DFT results

Crystal	Symmetry	System	Functional	Result	measured
FeTe2 (iron ditelluride)	Pnnm, orthorhombic	-	LAK	density 6.20 g/cc; DOS at EF 0.12 per eV per atom	FeTe2 (frohbergite, Pnnm): density 8.094 g/cm³ (X-ray)
pyrochlore cadmium pyroantimonate	-	-	r2SCAN+rVV10	magnetization M 0.0 μB/atom	-
Ta2CSe2	P-3m1, trigonal	-	vdW-DF-cx	density 10.43 g/cc; decomposition energy (negative if stable) -84 meV/atom; DOS at EF 0.17 per eV per atom	-
Nb8Ni2PdSb4	I-42m, tetragonal	Li interstitial (Li_i)	r²SCAN	binding energy for single-Li insertion 0.73 eV; intercalation voltage for one added Li atom 0.73 V; effective volume of one added lithium atom 5.6 Å^3; change in total magnetic moment of the cell on adding one Li atom 0.00 Bohr magnetons	-
Al35SnAs36	P-3m1	-	r²SCAN	V/N 18 Å³/atom	-
rock-salt lanthanum bismuthide	-	-	PBEsol	density 8.20 g/cc; decomposition energy (negative if stable) -158 meV/atom; DOS at EF 0.14 per eV per atom	-
Ti6Sn2N	P-3m1, trigonal	-	r²SCAN	Wulff shape elongation 1.18; Wulff shape flatness 1; fractional area of the dominant set of symmetry-equivalent faces on the Wulff polyhedron 42 %; Wulff-averaged surface energy 1.584 J/m^2; formation energy E_f of 5 nm NPs -0.560 eV/atom; sphericity of the equilibrium crystal shape 0.93	-
melilite-type Y2Be2GeO7	-	-	HSE06	calculated E_gap 6.4 eV	-
Sr3Al3Ge2SbO14	P321, trigonal	neutral Al vacancy (VAl), Al-rich limit	r²SCAN	formation enthalpy 12.7 eV	-
Ba2FeUO6	I4/mmm, tetragonal	-	r2SCAN+U	V/N 15 Å³/atom	Ba2FeUO6 (Fm-3m): volume 14.61 Å³/atom (diffraction)
Li2BaMg2Si2	R-3m	(10-11) surface	r2SCAN+rVV10	specific surface energy 0.7 J/m^2	-
MgCdSi2P4	I-4, tetragonal	Rh at the Si position (RhSi)	r2SCAN, against HSE06's band edges	donor transition level below the conduction band minimum 1.08 eV; EA − EV 1.51 eV; ionization energy of the deepest defect level, measured from the nearer band edge 1.04 eV; defect emission peak energy 0.85 eV	-
K2Pb2Te3	Pnma, orthorhombic	(210) facet	r2SCAN+rVV10	specific surface energy 0.3 J/m^2	-
ZnSnSb2 (zinc tin antimonide)	I-42d, tetragonal	(110) facet	RPA, on RPBE's structures	OH adsorption energy E_ads calculated within the random-phase approximation (RPA) 0.08 eV	-
Ba4Mg(CN2)4F2	P21/c, monoclinic	-	r2SCAN+U ΔSCF, scaled to measurement	est. first 4f-to-5d transition energy of Ce(III) in absorption 3.64 eV	-
Y3BiS6	P21/m, monoclinic	-	r²SCAN	ΔEf -1.9 eV/atom	-